First-principles data

GGA-PBE run on SnGe2N4 [R3m, no. 160] (remark: doubtful) finished: hole mass (harmonic mean over directions) = 1.170 m_e
r2SCAN0 run on Cu3TaAs2I2 [Cmm2, no. 35], at 1.5 GPa finished: computed smallest direct gap = 2.297 eV
rev-vdW-DF2 run on boron nitride (BN) [P-6m2, no. 187] finished: computed band gap = 4.29 eV; vs observed: optical gap = 6.04 eV (deep-UV cryogenic micro-photoluminescence of the exciton)
GFN1-xTB (tight binding) run on PtSe2, sheet finished: mean in-plane Young's modulus of the sheet = 46.36 N/m
GGA-PBEsol run on fluorite-type PtSn2 [Fm-3m, no. 225] finished: bulk modulus = 107 GPa
RPBE run on CaCdCl4, atomically thin sheet, -1.5% uniaxial strain in its plane, at right angles to a shortest lattice vector finished: electron affinity = 4.03 eV
PET-OMat-S (machine-learned potential) run on TaIrO4 [P21/c, no. 14] (remark: without LO-TO splitting) finished: top optical phonon = 797 cm-1
GGA-PBEsol run on TlLi2CuS2 [P-6m2] finished: energy of formation = -0.30 eV/atom
rev-vdW-DF2 run on SnGe4S3Te2 [R3m], -1.5% uniaxial strain along [1-100] (remark: doubtful: the gap is so narrow that the bands may be crossed or inverted) finished: computed smallest direct gap = 0.355 eV
SevenNet-l3i5+D3(BJ) (machine-learned potential) run on cubic perovskite lead titanate finished: energy of formation = -2.35 eV/atom; vs observed: PbTiO3 (P4mm): formation enthalpy = -1191 kJ/mol (single crystal, 298 K, Knudsen effusion mass spectrometry with DSC heat capacities)
MACE-MPA-0 (machine-learned potential) run on Sn3SSe2 [P-3m1, no. 164] finished: shear modulus (Hill average) = 19.71 GPa, Young's modulus (Hill average) = 52.25 GPa, elastic constant C11 = 74.67 GPa, elastic constant C12 = 31.83 GPa, elastic constant C13 = 42.80 GPa, elastic constant C33 = 65.47 GPa
GGA-PBEsol run on Zn2SeTe [P2] finished: lattice constant a = 7.109 Å, lattice constant b = 4.107 Å, lattice constant c = 9.276 Å, density = 6.205 g/cm³, mean distance to the nearest neighbour = 2.519 Å, β of the conventional cell = 90.19 °
r2SCAN+rVV10 run on GaSbCl [P-3m1, no. 164] finished: density of states within about 0.2 eV of the Fermi level = 0.323 states/eV per atom
HSE06@PBE run on SrBiSe2F, sheet, on the lattice of SrBiS2F finished: computed band gap = 1.13 eV
GGA-PBEsol run on Hf2NbO6 [P-3m1, no. 164] finished: computed band gap = 0.00 eV
r²SCAN run on ordered Ge0.25Si0.75O2 [Immm, no. 71], +3% biaxial strain in the (010) plane finished: volume = 8.6 Å³/atom
GGA-PBE run on LaMnSi2 [Cmcm, no. 63], +2.4% biaxial strain in the (100) plane finished: longest distance from Mn to its first shell of neighbours = 2.406 Å, strain normal to the (100) plane = -1.954 %
EAM (force field) run on Fe14CoNi [Cmmm, no. 65] finished: shear modulus (Hill average) = 75.52 GPa, Young's modulus (Hill average) = 197.4 GPa
GGA-PBEsol run on HfMo2TiO8 [P2/m, no. 10], +0.5% uniaxial strain along [001] finished: volume = 11.4 Å³/atom
LDA run on GaN [P63/mmc] finished: energy relative to the wurtzite structure = 594.4 meV/atom
MACE-MPA-0 (machine-learned potential) run on NiPdRh4S8 [F-43m], at 6 GPa finished: volume = 16.2 Å³/atom
r²SCAN run on Ba4Fe2O7 [P21/c, no. 14] finished: largest spin moment on one atom = 3.890 μB
GGA-PBE run on cubic ZrO2 [Fm-3m], at 3 GPa finished: volume = 11.1 Å³/atom; vs observed: ZrO2 (Fm-3m) at ambient pressure: volume = 11.34 Å³/atom (diffraction)
GGA-PBEsol run on YZn [Pm-3m], on the lattice of LaZn (remark: doubtful) finished: mean Fermi velocity = 3.179 10⁵ m/s
r²SCAN run on VAl2P3O12 [C2, no. 5] finished: computed gap between filled and empty bands at the mesh's k-points, which can be wider than the band gap (0 if under 0.1 eV) = 1.84 eV
GGA-PBE run on Ge2SSe3, sheet finished: mean distance to the nearest neighbour = 2.523 Å, height between the outermost atoms = 3.127 Å, lattice constant a = 3.578 Å, lattice constant b = 12.42 Å, mean distance from the Ge site to its 6 nearest neighbours = 2.547 Å
revPBE run on zirconium nitride (ZrN) [P63/mmc, no. 194] (remark: doubtful) finished: mean Fermi velocity = 4.665 10⁵ m/s
MACE-MPA-0 (machine-learned potential) run on GaScAl2O6 [R3, no. 146] finished: volume = 9.8 Å³/atom
rev-vdW-DF2 run on ZrTa3Nb4N8 [P3m1, no. 156], +0.5% biaxial strain in the (0001) plane finished: density of states within about 0.4 eV of the Fermi level = 0.235 states/eV per atom
PBEsol+U run on BaPbHf2O6 [Amm2, no. 38] (remark: doubtful) finished: hole mass (harmonic mean over directions) = 1.624 m_e
GGA-PBE run on B2 CuPd [Pm-3m, no. 221] finished: Drude plasma energy (mean over directions) = 5.678 eV, resistivity times mean free path, ρλ (mean over directions) = 9.792 10⁻¹⁶ Ω m²
PBE+D3(BJ) run on magnesium orthosilicate (Mg2SiO4) [C2/m, no. 12], at 7.5 GPa (remark: doubtful: it includes the strain energy of another functional's geometry) finished: enthalpy relative to the Pnma structure = 246.3 meV/atom